Calculated properties

[PET-OMat-S (machine-learned potential)] SSeZn₂ (P6₃mc, hexagonal): energy relative to the P3m1 order with 38% unlike pairs = 0.246 meV/atom
[AM05] Ge₃Mn₅ (P6₃/mcm, hexagonal), cell parameters taken from Mn₅Si₃: density of states within about 0.4 eV of the Fermi level = 0.903 states/eV per atom, spin polarisation near the Fermi level = -4.39 %, largest spin moment on one atom = 2.800 μB; vs observed: unstrained Ge3Mn5 (hexagonal D8_8 Mn5Si3-type, P63/mcm): ordered moment 2.6 μB (for Mn, magnetometry)
[PBE] TaSbO5 (I4mm): volume = 19 Å³/atom
[PBE] Ga₃InO₆ (R3̄, rhombohedral), R3̄ chemical order, 12% hetero-pairs: density = 6.445 g/cm³, mean distance to the nearest neighbour = 1.974 Å, lattice constant a = 5.180 Å, lattice constant c = 27.94 Å